First-principles data

[DFT-HSE06] BaSrCaTeO6 in Cm: atomic volume = 14.4 A^3/atom
[DFT-r2SCAN] AuLiCuPSe4 in I-4, +0.5% uniaxial strain along [001]: atomic volume = 22.3 A^3/atom
[r2SCAN+rVV10] bridgmanite (MgSiO3) in Pnma: atomic volume = 8.1 A^3/atom [expt.: volume = 8.13 Å³/atom (diffraction)]
[r2SCAN+SOC] Ti₂Mo₂N₃ in I4/mmm, #139: atomic volume = 10.7 A^3/atom